DFT results

niobium oxide trifluoride (No. 79) was studied in r²SCAN, where its formation energy equals -3.23 eV atom⁻¹.
Within HSE06+D3, Cu2ZrCl6 (P-3) is found to have a magnetization M of 0.00 μB per atom.
Within r²SCAN, lithium gallium disulfide (No. 33) is found to have a mean atomic volume of 20.1 Å³/atom. Measurements on LiGaS2 (Pna21) find a volume of 20.01 Å³/atom (diffraction).
CsTl3Cl4 (P4/mmm) was studied in r²SCAN+rVV10, where its formation energy equals -1.49 eV atom⁻¹.
Within HSE, Ho5O5Br3Cl2 (No. 129) (remark: 4f levels left out) is found to have a theoretical energy band gap of 5.65 eV.
cesium tetrabromopalladate (No. 123) was studied in r²SCAN+rVV10, where its first-step mass loss due to Br release equals 23.1 %.
Within GGA-PBE, Cs2NaTmF6 (Fm-3m) is found to have a formation energy of -3.35 eV atom⁻¹.
BaPtH6 (No. 166) was studied in r²SCAN, where its magnetization M equals 0.00 μB per atom.
TlAgTe (No. 62) was studied in GGA-PBE, where its formation energy equals -0.21 eV atom⁻¹. As measured, it has a formation enthalpy of -62.8 kJ/mol (298 K, EMF).
Zr2BeP2 (No. 194) was studied in r²SCAN, where its magnetization M equals 0.00 μB per atom.
Sc2Co (No. 140) was studied in r²SCAN, where its formation energy equals -0.13 eV atom⁻¹. Experiment gives Sc2Co (I4/mcm) a formation enthalpy of -80.09 kJ/mol, or -0.2767 eV/atom (powder, direct synthesis calorimetry).
Within r²SCAN+U, GdFeO3-type lanthanum vanadium trioxide is found to have a largest atomic magnetic moment of 1.47 μB and an energy gain of the FM state over the most stable alternative spin configuration of -24.5 meV per magnetic atom. In experiments on it, the ordered moment is 1.3 μB (distorted perovskite, for V, neutron scattering).